MgSiS₃, 2D slab, 2L, parallel, top-layer S over bottom-layer Si
functional: rev-vdW-DF2
remark: doubtful
workfunction: 5.1 eV

GeSc2Se2Te2, sheet
functional: HSE
computed band gap: 0.6 eV

ordered Cd₀.₇₅Zn₀.₂₅Te₀.₂₅S₀.₂₅Se₀.₅ (Pm, monoclinic), superlattice with 2/2 periodicity
functional: GGA-PBEsol
mean separation ⟨d⟩ between tellurium and its 4 closest neighbors: 2.715 angstrom

Sc2CdHgIn2C4 (P-4m2), 1 + 1 superlattice
functional: MACE-MPA-0 (machine-learned potential)
E_form: 0.8 eV/atom

SnS₂, 2D slab, parallel bilayer, S-on-S stacking
functional: rVV10
valence band maximum below the vacuum level: 6.8 eV

HfMgZn₄ (F4̄3m, cubic), superlattice with 1/1 periodicity
functional: vdW-DF2
remark: doubtful
density of states within about 0.4 eV of the Fermi energy: 0.582 states/eV per atom

AuAgSn₂ (Pmma, orthorhombic)
functional: GGA-PBEsol
lattice parameter a: 5.539 angstrom
cell length b: 4.334 angstrom
lattice parameter c: 7.501 angstrom
mass per unit volume: 10.00 g/cm³
average nearest-neighbor distance ⟨d_NN⟩: 2.812 angstrom
mean separation ⟨d⟩ between tin and its 6 closest neighbors: 2.859 angstrom

NaLiSb2Se4 (Pmm2), 1 + 1 superlattice
functional: HSE06@PBE
remark: doubtful: differences from other cells or methods may come from unequal k-meshes, smearings or other settings
computed band gap: 0.5 eV

high cristobalite (SiO₂)
functional: rigid-ion Morse (force field)
mean atomic volume: 17 Å³/atom
experiment: volume 15.04 Å³/atom (diffraction)

CeCu₂SiGe (I4mm, tetragonal)
functional: r²SCAN
density of states within about 0.4 eV of the Fermi energy: 1.026 states/eV per atom
spin polarisation near the Fermi level: 64.94 %
highest spin moment of any atom: 0.539 μ_B

NaAgIn₂Se₄ (Pc, monoclinic), superlattice with 2/2 periodicity
functional: r²SCAN
electron band mass: 0.13 m₀

Pt₃Se₄Te₂, 2D slab, 2L, parallel, top-layer Se over bottom-layer Te
functional: PBE+D3(BJ)
remark: doubtful
workfunction: 5.2 eV